Computed values

compound & symmetry & system & theory & remark & result & expt. \\
\hline
BaIn$_2$ & P6/mmm, hexagonal & - & PET-OMat-S (machine-learned potential) & without LO-TO splitting & highest zone-center phonon 147 cm⁻¹ & - \\
Zn$_2$GeSiN$_4$ & I-4, tetragonal & - & GGA-PBEsol & without LO-TO splitting & highest zone-center phonon 823 cm⁻¹ & - \\
Ag$_2$CdSiTe$_4$ & I-42m, tetragonal & - & GGA-PBEsol & - & lowest optical phonon at the zone centre (negative if imaginary) 26.99 cm⁻¹ & - \\
LaPO$_3$ & R3m, rhombohedral & on the lattice of LaAsO3 & GGA-PBEsol & - & calculated band gap 3.26 eV & - \\
Ba2Sb & I4/mmm & -1% uniaxial strain along [110] & PET-OMat-S (machine-learned potential) & - & volume 44.1 Å³ per atom & - \\
Li$_2$CaThTe$_4$ & P2/m, monoclinic & - & HSE & without LO-TO splitting & highest zone-center phonon 233 cm⁻¹ & - \\
CdSnTeO$_6$ & P312, trigonal & - & r²SCAN & - & formation energy -1.42 eV per atom & - \\
zinc (Zn) & C2/m, monoclinic & - & r²SCAN & - & density 7.506 g/cm³; mean distance to the nearest neighbour 2.581 Å; lattice constant a 5.161 Å; lattice constant b 2.635 Å; lattice constant c 6.800 Å; β of the conventional cell 110.2 ° & Zn (hcp, P63/mmc): density = 7.14 g/cm³ (293 K) \\
Sr$_4$GeSe$_5$ & I4, tetragonal & - & GGA-PBEsol & doubtful & electron effective mass 0.42 electron masses & - \\
Ba3MgTe4 & Pm-3m & - & LDA (VWN) & doubtful: it includes the strain energy of another functional's geometry & energy of mixing from BaTe and MgTe in the Fm-3m structure 146.7 meV/atom & - \\
Sc2SbBi & P63/mmc & - & HSE & - & density of states within about 0.2 eV of the Fermi level 0.143 states/eV per atom & - \\
RbBe$_2$F$_5$ & C2, monoclinic & - & optB88-vdW & - & calculated smallest direct gap 7.397 eV & - \\
HfGa$_2$ & P6/mmm, hexagonal & - & HSE & - & volume 17.4 Å³ per atom & HfGa2 (I41/amd): volume = 17.36 Å³/atom (diffraction) \\
Pb$_5$Sn$_2$S$_5$Se$_2$ & R3m, rhombohedral & - & r²SCAN & - & volume 26.8 Å³ per atom & - \\
GaAl4Sb5 & I-4m2 & - & HLE16 & - & calculated band gap 1.02 eV & Al0.8Ga0.2Sb (alloy, F-43m): band gap = 1.49 eV (300 K, cast ingot, p-type 8.6e17 to 2.8e18 cm-3, optical) \\
magnesium oxide (MgO) & P6$_3$mc, hexagonal & - & PET-OMat-S (machine-learned potential) & - & volume 12.3 Å³ per atom & MgO (Fm-3m): volume = 9.35 Å³/atom (300 K, diffraction) \\
Lu$_4$SnC$_2$Bi & P-6m2, hexagonal & - & HSE & - & volume 21.0 Å³ per atom & - \\
Cd$_2$Hg$_2$SeS$_2$Te & Pm, monoclinic & -2% uniaxial strain along [010] & Hartree-Fock & - & energy relative to the unstrained cell 2.388 meV/atom; uniaxial stress, positive in tension -1.217 GPa & - \\
BiNbO4 & C2 & on the lattice of BiVO4 & HSE & - & mean distance to the nearest neighbour 1.884 Å; mean distance from the Nb site to its 4 nearest neighbours 1.840 Å & - \\
Ti2Fe & Cmcm & - & OFR2 & doubtful: it includes the strain energy of another functional's geometry & formation energy -0.25 eV per atom & - \\
tantalum diselenide (TaSe$_2$) & R-3m, rhombohedral & +3% biaxial strain in the (0001) plane & HSE06+D3(BJ) & without LO-TO splitting & highest zone-center phonon 273 cm⁻¹ & - \\
Ta$_2$V$_2$WCr & P4mm, tetragonal & - & HSE & - & calculated band gap 0.00 eV & - \\
chalcopyrite zinc germanium arsenide & I-42d, tetragonal & -3% uniaxial strain along [100], other dimensions held & PBEsol+D3(BJ) & - & calculated band gap 0.47 eV & unstrained ZnGeAs2 (chalcopyrite, I-42d): band gap = 1.15 eV (300 K) \\
Ag3Sn & Pmm2 & - & optB88-vdW & doubtful & mean Fermi velocity 9.649 10⁵ m/s & - \\
Hf$_4$Cr & I4/m, tetragonal & at 6 GPa & GGA-PBEsol & - & lowest optical phonon at the zone centre (negative if imaginary) 37.59 cm⁻¹ & - \\
Li$_2$MgSiSe$_4$ & I-4, tetragonal & - & r2SCAN50 & - & calculated smallest direct gap 6.313 eV & - \\
Hf$_2$V$_3$Pt & R-3m, rhombohedral & - & MACE-MPA-0 (machine-learned potential) & without LO-TO splitting & highest zone-center phonon 241 cm⁻¹ & - \\
rock-salt SrO & Fm-3m & - & HSE & - & calculated band gap 4.77 eV & band gap = 5.8 eV \\
HfGaAl$_2$ & P4/mmm, tetragonal & - & LDA & - & lowest optical phonon at the zone centre (negative if imaginary) 125.2 cm⁻¹ & - \\
HfZrZnIn & I4/mmm, tetragonal & - & rev-vdW-DF2 & - & volume 19.9 Å³ per atom & - \\
SrAu$_2$MgGe & Imm2, orthorhombic & - & GGA-PBEsol & - & phonon-limited resistivity at 300 K 21.3 μΩ cm & - \\
Zn$_2$HfSiO$_6$ & R3, rhombohedral & - & r2SCAN+D3(BJ)-ATM & - & calculated smallest direct gap 4.222 eV & - \\